DFT results

| compound | symmetry | case | theory | remark | result | observed |
|---|---|---|---|---|---|---|
| MnTaSe2Te2 | P-6m2 | - | HSE03 | not the ground state | maximum site-projected spin moment 3.785 μ_B | - |
| magnesium aluminum hafnium oxide (MgAl2HfO6) | P4/mmm | - | LAK | - | directional harmonic mean hole mass ⟨1/m_h*⟩⁻¹ 1.784 m_0 | - |
| CdB2ZrO6 | R-3 | +2% biaxial strain in the (0001) plane, other dimensions held | DFT-PBE | - | directional harmonic mean hole mass ⟨1/m_h*⟩⁻¹ 1.294 m_0; E_strained − E_unstrained 8.923 meV/atom; direction-averaged in-plane stress σ_ip (positive for tension) 6.457 GPa | - |
| Sn2Si3CGe4 | Imm2 | - | GFN1-xTB (tight binding) | - | mean atomic volume 21.7 Å³/atom | - |
| Ruddlesden–Popper Sr3Ti2O7 | I4/mmm | -0.8% uniaxial strain along [110] | DFT-PBE | doubtful | directional harmonic mean hole mass ⟨1/m_h*⟩⁻¹ 1.419 m_0 | - |
| gold nickel oxide (AuNiO2) | P-4m2 | +3.6% uniaxial strain along [110] | DFT-PBEsol | - | average strain perpendicular to the loading direction -1.472 % | - |
| Ru5GeSi2 | P2/m | -2% biaxial strain in the (100) plane | RPBE | doubtful: the average over energy may be far from the value at the Fermi level itself, and can even change the other way | mean density of states in a window of roughly ±0.4 eV centred on E_F 0.744 states/eV per atom | - |
| TaNbMo2Co12 | P-6m2 | - | LAK | doubtful: it includes the strain energy of another functional's geometry | E_form 0.24 eV atom⁻¹ | - |
| Sn3Si5 | C2/c | -3.6% uniaxial strain along [100], other dimensions held | DFT-PBE | - | calculated band gap E_g 0.30 eV | - |
| delafossite CuInO2 | R-3m | -1% uniaxial strain along [0001] | DFT-PBE | - | mean atomic volume 14.2 Å³/atom | unstrained CuInO2 (R-3m): volume = 13.60 Å³/atom (diffraction) |
| SnCuO2 | P4mm | - | PBE+D3(BJ) | without LO-TO splitting | highest phonon wavenumber at q = 0 (without LO–TO splitting) 530 cm^-1 | - |
| Ti2N2O | Cmc21 | -4.5% uniaxial strain along [100] | DFT-PBE | - | longest N–neighbour distance in the first coordination sphere 1.924 Å; average strain perpendicular to the loading direction 1.950 % | - |
| Ca4HfN4 | P-1 | +1% biaxial strain in the (100) plane | DFT-r2SCAN | - | longest N–neighbour distance in the first coordination sphere 2.082 Å; lattice strain Δd/d_0 of the (100) planes -0.818 % | - |
| Al2B3N4P | Cm | - | PET-OMAD-S (machine-learned potential) | without LO-TO splitting | highest phonon wavenumber at q = 0 (without LO–TO splitting) 976 cm^-1 | - |
| intermetallic RhCoPd2 | C2/m | - | DFT-PBE | - | mean atomic volume 14.1 Å³/atom | - |
| klockmannite CuSe | P63/mmc | - | revPBE | - | E_form -0.02 eV atom⁻¹ | formation enthalpy = -39.5 kJ/mol, or -0.205 eV/atom (298 K) |
| tantalum tungsten carbide (TaW3C2) | P63/mmc | - | DFT-PBE | doubtful: it includes the strain energy of another functional's geometry | E_form 0.12 eV atom⁻¹ | - |
| R8 Sn | R-3 | - | DFT-PBEsol | - | mean density of states in a window of roughly ±0.2 eV centred on E_F 0.207 states/eV per atom; relative energy (diamond lattice taken as zero) 41.97 meV/atom | - |
| Li4Mg2SiSn | Cmm2 | +1% uniaxial strain along [001] | DFT-PBEsol | - | E_strained − E_unstrained 0.198 meV/atom; uniaxial stress (tension positive) 0.418 GPa | - |
| KSnPBr2 | P-6m2 | - | HSEsol | - | calculated band gap E_g 0.00 eV | - |
| KYPdO3 | Imm2 | - | DFT-r2SCAN | doubtful: it includes the strain energy of another functional's geometry | E_form -2.08 eV atom⁻¹ | - |
| ordered Hf0.25Zr0.75O2 | Pmm2 | +1% biaxial strain in the (100) plane | DFT-PBEsol | - | calculated band gap E_g 4.08 eV | - |
| TiMoAl4 | Amm2 | - | DFT-PBEsol | - | calculated band gap E_g 0.00 eV | - |
| TiMoN | P3m1 | - | SevenNet-l3i5 (machine-learned potential) | - | elastic stiffness coefficient c44 74.59 GPa; ν_VRH 0.356; polycrystalline longitudinal sound velocity 7.360 km s⁻¹; polycrystalline transverse sound velocity 3.482 km s⁻¹; Debye temperature from elastic constants 508.8 K | - |
| intermetallic PdHgPb4 | I422 | +1% uniaxial strain along [001] | PET-OMat-S (machine-learned potential) | - | mean atomic volume 27.6 Å³/atom | - |
| Li2SbNbO6 | Amm2 | - | MACE-MPA-0 (machine-learned potential) | - | mean atomic volume 14.9 Å³/atom | - |
| intermetallic Sc3Ru2 | P63/m | - | PET-MAD-S 1.6 (machine-learned potential) | without LO-TO splitting | highest phonon wavenumber at q = 0 (without LO–TO splitting) 370 cm^-1 | - |
| intermetallic IrPt2 | Immm | - | DFT (LDA) | - | ⟨v_F⟩ 3.588 10⁵ m/s | - |
| C40 CrSi2 | - | -1.2% uniaxial strain along [0001] | DFT-r2SCAN | - | lowest optical-branch frequency at the BZ center (negative for an imaginary mode) 209.1 cm^-1 | - |
| Si6C5Ge | P3m1 | - | AM05 | - | mean density of states in a window of roughly ±0.4 eV centred on E_F 0.142 states/eV per atom | - |
| WMoS4 | P-6m2 | +1% uniaxial strain along [0001] | LDA (VWN) | - | calculated band gap E_g 0.90 eV | unstrained WMoS4 (alloy, P63/mmc): band gap = 1.4 eV (photoluminescence at ambient conditions) |
| hcp Cu | - | +1% biaxial strain in the (11-20) plane | MACE-MPA-0 (machine-learned potential) | - | lowest optical-branch frequency at the BZ center (negative for an imaginary mode) 96.99 cm^-1 | - |